First-principles data

## RbMg4PAs2 in P4/mmm, on the lattice of CsMg4PAs2
DD-r²SCANH results
computed smallest direct gap: 2.377 eV

## Cd2Si2SbPAs2 in C2
HSE06 results
computed band gap: 1.27 eV

## Al2SSe2 in Cc, -0.5% uniaxial strain along [001]
HSE06 results
computed band gap: 3.72 eV

## tetragonal AgRuNi2C in P4/mmm, No. 123
WC results
computed band gap: 0.00 eV

## cubic ZnCuAl4O8 in F-43m, No. 216, at a pressure of 8 GPa
AM05 results
net magnetic moment: 0.07 μB per atom

## tetragonal HfPdHg2 in P4/mmm, No. 123
r2SCAN results
density: 14.65 g/cm³
mean distance to the nearest neighbour: 2.925 Å
lattice constant a: 4.137 Å
lattice constant c: 4.544 Å
mean distance from the Hf site to its 12 nearest neighbours: 3.024 Å

## triclinic Zr3TaSi4C8 in P1, No. 1
PBEsol results
computed band gap: 0.00 eV

## orthorhombic NaTaO3 in Pnma
MACE-MPA-0+D3(BJ) (machine-learned potential) results
formation energy: -2.87 eV per atom
experiment: formation enthalpy -1378 kJ/mol (orthorhombic perovskite, powder, 298 K, oxide melt solution calorimetry with thermochemical cycle)

## tetragonal Fe14CoNi in I4/mmm, No. 139
PBEsol results
volume: 11.0 Å³ per atom

## Ni2Pt7 in Fmmm
LDA results
density of states within about 0.2 eV of the Fermi level: 1.717 states/eV per atom
spin polarisation near the Fermi level: -29.51 %
largest spin moment on one atom: 0.604 μB

## monoclinic Mg4CdBeS6 in P2/m, No. 10
r2SCAN results
volume: 17.6 Å³ per atom

## tetragonal FeNb2O6 in P42/mnm, No. 136
TASK results
net magnetic moment: 0.44 μB per atom

## trigonal Tl3ClBr2 in P-3m1, No. 164
HSEsol+SOC results
computed smallest direct gap: 2.373 eV
shear modulus (Hill average): 7.23 GPa
Young's modulus (Hill average): 19.50 GPa
elastic constant C11: 31.30 GPa
elastic constant C12: 14.14 GPa
elastic constant C13: 19.32 GPa

## trigonal Ti3Ru2Cu in P-3m1, No. 164
MACE-MPA-0 (machine-learned potential) results
formation energy: -0.50 eV per atom

## triclinic Mn2Co2Nb2O9 in P1, No. 1
PBE+U results
largest spin moment on one atom: 4.570 μB

## orthorhombic Bi in Pnma, No. 62, at a pressure of 4 GPa
r2SCAN results
mean Fermi velocity: 7.076 10⁵ m/s

## cubic HfAuF6 in Fm-3m, No. 225
TPSS results
density of states within about 0.2 eV of the Fermi level: 0.728 states/eV per atom

## cubic LiHfRhPb in F-43m, No. 216
LDA (VWN) results
remark: doubtful
mean electron effective mass: 2.44 electron masses

## tetragonal ordered Mg0.5Zn0.5PbS2 in I-4, No. 82, at a pressure of 2 GPa
HSE06 results
computed smallest direct gap: 2.310 eV

## rhombohedral CsCdAs3O6 in R3, No. 146
r2SCAN results
formation energy: -1.40 eV per atom

## orthorhombic Ag4Co in Ibam, No. 72, uniaxial strain ∥ [100]: -0.75%
EAM (force field) results
volume: 16.6 Å³ per atom

## orthorhombic Au2GaPb2 in Cmc21, No. 36
PBEsol results
volume: 24.9 Å³ per atom

## cubic ScCa2TaO6 in Fm-3m, No. 225, lattice parameters set to ScPb2TaO6 values
DD-r²SCANH results
computed smallest direct gap: 5.428 eV

## monoclinic Ti8CdCu3 in C2/m, No. 12, uniaxial strain ∥ [001]: +2.4%
HLE17 results
computed band gap: 0.00 eV

## Co2Ni9As in P4/mmm, -2.4% biaxial strain in the (001) plane, other dimensions held
PBEsol results
net magnetic moment: 0.63 μB per atom

## orthorhombic Fe2Ni5Pd5 in Pmmm, No. 47, ordered, space group Pmmm, 67% unlike pairs
PBEsol results
net magnetic moment: 0.93 μB per atom

## trigonal SnSi4C in P3m1, No. 156, under biaxial strain of -3% in the (0001) plane
rev-vdW-DF2 results
volume: 17.4 Å³ per atom

## fluorite AmO2, under biaxial strain of +0.75% in the (001) plane
PBEsol results
remark: doubtful
computed band gap: 0.00 eV

## monoclinic ordered Mg0.25Cd0.5Hg0.25S0.25Te0.75 in Pm, No. 6
r²SCAN+rVV10 results
hole mass (harmonic mean over directions): 0.199 m_e

## monoclinic Zr4PSe5 in C2/m, No. 12
r2SCAN results
lattice constant a: 16.56 Å
lattice constant b: 3.761 Å
lattice constant c: 7.629 Å
density: 5.656 g/cm³
mean distance to the nearest neighbour: 2.649 Å
β of the conventional cell: 102.3 °

## cubic CrGa in Fd-3m, No. 227, lattice parameters set to CrAl values
r2SCAN results
mean distance to the nearest neighbour: 2.615 Å
mean distance from the Ga site to its 8 nearest neighbours: 2.615 Å

## rhombohedral SrCaLa2CoTe2O12 in R3, No. 146
r2SCAN results
net magnetic moment: 0.16 μB per atom